At the r²SCAN+rVV10 level, CrSeI (Cmcm) shows a m*h,∥c of 0.14 m_0, an a-axis hole effective mass of 1.1 m_0 and a b-axis hole mass mh,b of 2.5 m_0.
At the r²SCAN+rVV10 level, C7HClKNO4 (P21/c) shows a hole band mass in a direction inclined at 3° to [001] of 6.5 m_0, a b-axis hole mass mh,b of 6.8 m_0 and a hole effective mass mh* at 3° from the (100) normal of 42 m_0.
At the r2SCAN level, GeTe2O6 (C2/c) shows a hole band mass in a direction inclined at 5° to [001] of 1.9 m_0, a hole effective mass mh* at 5° from the (100) normal of 5.9 m_0 and a b-axis hole mass mh,b of 6.4 m_0.
According to r²SCAN+rVV10, tungstenite (WS2) (P63/mmc) has a hole effective mass mh* in the (001) plane of 0.71 m_0 and a m*h,∥c of 0.68 m_0. Measurements on WS2 (single layer, P63/mmc) find a hole mass of 0.4 m_e (monolayer, film, 110 K, ARPES). Measurements on WS2 (single-layer 2H, P63/mmc) find a hole mass of 0.45 m_e (monolayer, doped, 85 K, ARPES).
According to r²SCAN+rVV10, C13H13ClN4O6 (P-1) has a b-axis hole mass mh,b of 3.8 m_0 and a hole effective mass at 6° from the a axis of 26 m_0.
According to r2SCAN, Gd6OsO12 (R-3) has a hole effective mass mh* in the (001) plane of 4.2 m_0 and a m*h,∥c of 5.8 m_0.
According to r²SCAN+rVV10, KSrSb (P4/nmm) has a hole effective mass mh* in the (001) plane of 3.8 m_0 and a m*h,∥c of 10 m_0.
According to r²SCAN+rVV10, C21H13CdNO4 (P-1) has an effective mass of holes at an angle of 18° to [1−1−1] of 4.0 m_0, an effective mass of holes at an angle of 10° to [111] of 7.4 m_0 and an effective mass of holes at an angle of 12° to [01−1] of 35 m_0.